Ni2SbTe2 (No. 194) / r²SCAN+rVV10 / average volume per atom: 20.8 Å^3/atom; vs lab value: volume = 20.75 Å³/atom (diffraction)
Hf5Ga3 (No. 193) / r2SCAN meta-GGA / ΔHf: -0.51 eV per atom; vs lab value: formation enthalpy = -360 kJ/mol (give or take 0.022, by direct synthesis calorimetry)
NiSc2TiO6 (No. 146) / r²SCAN+U / calculated density: 4.46 g cm⁻³ / signed distance to the hull of all other phases (positive above): 48 meV/atom
Ru7PtB16 (No. 44) / r2SCAN meta-GGA / calculated density: 8.19 g cm⁻³ / signed distance to the hull of all other phases (positive above): 59 meV/atom / crystal binding energy relative to isolated atoms: 6.43 eV per atom / D(EF): 0.29 per eV per atom
Sr2CdAs2 (Cmc21) / r²SCAN+rVV10 / calculated density: 5.10 g cm⁻³ / signed distance to the hull of all other phases (positive above): -73 meV/atom / crystal binding energy relative to isolated atoms: 3.42 eV per atom
ThSiS4 (No. 141) / r2SCAN meta-GGA / magnetic moment per atom: 0.00 μB per atom
full-Heusler Co2HfGa, (110)-oriented surface / r2SCAN meta-GGA / specific surface energy: 2.17 J/m2
Co18Ge17B (No. 44) / r2SCAN meta-GGA / ΔHf: -0.02 eV per atom